HSE06 run on tetragonal O2Zr, (100) surface, 9.1 Å film finished: calculated direct band gap = 4.508 eV [measured: O2Zr (tetragonal, P42/nmc): smallest direct gap = 5.87 eV (film, nanostructure, 5 nm layers in Al2O3 nanolaminate, Al2O3 absorption subtracted, optical transmission and reflection)]
RPBE run on t-HfO2, (100) surface, 5.4 Å film finished: calculated direct band gap = 2.499 eV [measured: bulk HfO2 (phase not stated): smallest direct gap = 5.9 eV]
HSE06@PBE run on BiLi2NbO6 in #148 finished: calculated direct band gap = 3.082 eV
PBEsol run on Ge2O6Ti in #5, (001) surface, 11.6 Å film finished: calculated direct band gap = 3.580 eV
revPBE run on BaCaGa4P4 in P-3m1, (11-20) surface, 3.9 Å film finished: calculated direct band gap = 0.855 eV
PBEsol run on ordered AlP0.4As0.4Sb0.2 in #44, (010) surface, 4.0 Å film finished: calculated direct band gap = 1.217 eV
HSE06 run on ordered In0.4Ga0.4Al0.2Sb in #160 finished: calculated direct band gap = 0.259 eV
HSE06@PBE run on β-CSi, (110) surface, 6.2 Å film, hydrogen-capped finished: calculated direct band gap = 3.432 eV [measured: bulk CSi (3C, F-43m): smallest direct gap = 6.0 eV (298 K)]
HSE06 run on MgO, (001) surface, 12.6 Å film finished: calculated direct band gap = 5.001 eV [measured: bulk MgO (rock-salt, Fm-3m): band gap = 8.0 eV (approximate value)]
PBE run on ordered Cd0.8Zn0.2Te in #44, (100) surface, 4.6 Å film finished: calculated direct band gap = 2.002 eV [measured: Cd0.8Zn0.2Te (alloy, F-43m): optical gap = 1.57 eV (300 K, transmission cut-on energy, optical transmission)]
r²SCAN run on chalcopyrite GaLiSe2, (110) surface, 8.3 Å film finished: calculated direct band gap = 2.864 eV [measured: bulk GaLiSe2 (I-42d): band gap = 3.4 eV (powder, optical band gap)]
PBE run on AlO4Ta in #13 finished: calculated direct band gap = 3.832 eV